Calculated properties

DFT (PBEsol) predicts that USSe (Pnma) (+1.5% uniaxial strain along [100]) has a magnetic moment of 0.7 μB/atom. As measured, unstrained USSe (Pnma) has a saturation moment per atom of 0.5 μB (magnetisation).
WC predicts that CdO (Fm-3m) (+2% biaxial strain in the (110) plane, other dimensions held) has a density of states within about 0.2 eV of the Fermi level of 0.248 states/eV per atom, a mean Fermi velocity of 2.234 10⁵ m/s, an energy relative to the unstrained cell of 11.00 meV/atom and a mean in-plane stress, positive in tension of 6.548 GPa.
HSE06 hybrid DFT gives InAl4Sb4As (I-4) (remark: doubtful) an electron effective mass of 0.30 m_e.
PET-OMat-S (machine-learned potential) gives LuFeZn4 (F-43m) a formation energy of -0.1 eV/atom.
LDA+U+SOC gives rhombohedral LiNdSe$_{2}$ (#166) a magnetic moment of 0.7 μB/atom.
DFT-LDA predicts that hexagonal Nb$_{3}$AlN$_{2}$ (#194) (remark: doubtful: it includes the strain energy of another functional's geometry) has a formation energy of -1.1 eV/atom.
r2SCAN+SOC predicts that CaLaY2Te4 (P2/m) has a calculated band gap of 0.0 eV.
OFR2 gives triclinic CaSnCd$_{2}$O$_{4}$ (#1) (remark: doubtful: it includes the strain energy of another functional's geometry) a formation energy of -1.6 eV/atom.
r2SCAN+rVV10 predicts that orthorhombic MoP$_{2}$ (#36) (P = 9 GPa) has a density of states within about 0.2 eV of the Fermi level of 0.149 states/eV per atom.
SevenNet-0 (machine-learned potential) gives Ca4Hf3O10 (I4/mmm) a volume of 14 Å³/atom.
LAK predicts that Ta2Co (I4/mcm) (remark: doubtful: the average over energy may be far from the value at the Fermi level itself, and can even change the other way) has a density of states within about 0.2 eV of the Fermi level of 0.869 states/eV per atom.
DFT (PBEsol) gives MgZn3S2Se2 (Fmm2) a hole mass (harmonic mean over directions) of 0.372 m_e.
DFT (PBEsol) predicts that orthorhombic Rh$_{2}$Pd$_{3}$Pt$_{3}$ (#21) has a reflectance at 589 nm of 79.89 %, a refractive index at 589 nm of 1.881, an extinction coefficient at 589 nm of 5.396, a refractive index at 193 nm of 1.025 and an extinction coefficient at 193 nm of 1.570.
r2SCAN meta-GGA predicts that tetragonal CrPt$_{7}$ (#139) ([001] axis strained uniaxially by +1.5%) (remark: doubtful) has an energy relative to the unstrained cell of 2.224 meV/atom.
DFT (PBEsol) predicts that trigonal Nb$_{2}$Ta$_{3}$Mo$_{4}$ (#164) has a density of states within about 0.2 eV of the Fermi level of 0.695 states/eV per atom.
DFT (PBEsol) gives orthorhombic Rb$_{2}$Li$_{2}$ZrS$_{4}$ (#21) a bulk modulus of 19 GPa.
r2SCAN meta-GGA predicts that monoclinic Ta$_{8}$Nb$_{2}$Pd (#12) (ε = +1.6% along [010], all other strain components zero) has a mean distance to the nearest neighbour of 2.850 Å, a shortest distance from Nb to its first shell of neighbours of 2.853 Å and a longest distance from Nb to its first shell of neighbours of 2.863 Å.
DFT (PBEsol) gives Ca2UCdO6 (Fm-3m) a volume of 15 Å³/atom.
DFT (PBEsol) predicts that cubic Co$_{2}$AlSi (#225) (ferromagnetic (111) planes stacked antiferromagnetically) has a volume of 11 Å³/atom.
MACE-MPA-0 (machine-learned potential) gives MnP-type ZrTe (Pnma) (at 2 GPa) a volume of 24 Å³/atom. Experiment gives ZrTe (Pnma) at ambient pressure a volume of 24.20 Å³/atom (293 K, diffraction).
PBEsol+DMFT predicts that orthorhombic FeCoSi (#62) (+1.2% isotropic strain within the (010) plane) has a largest lasting moment of a d shell in the paramagnet of 0.843 μB, a largest instantaneous moment of a d shell of 1.877 μB and a mass enhancement of the quasiparticles of 1.883.
r2SCAN meta-GGA gives rhombohedral La$_{4}$Tl$_{3}$ (#148) a density of states within about 0.4 eV of the Fermi level of 1.016 states/eV per atom, a shear modulus (Hill average) of 8.98 GPa, a Young's modulus (Hill average) of 24.97 GPa, an elastic constant C11 of 65.23 GPa, an elastic constant C12 of 37.24 GPa and an elastic constant C13 of 28.85 GPa.
PET-OMAD-S (machine-learned potential) predicts that GaSb (-1.6% isotropic strain within the (001) plane) has a volume of 28 Å³/atom.
MACE-MPA-0 (machine-learned potential) gives Fe2CoPd (P-6m2) a shear modulus (Hill average) of 42.53 GPa, a Young's modulus (Hill average) of 116.8 GPa, an elastic constant C11 of 228.2 GPa, an elastic constant C12 of 149.3 GPa, an elastic constant C13 of 89.77 GPa and an elastic constant C33 of 268.5 GPa.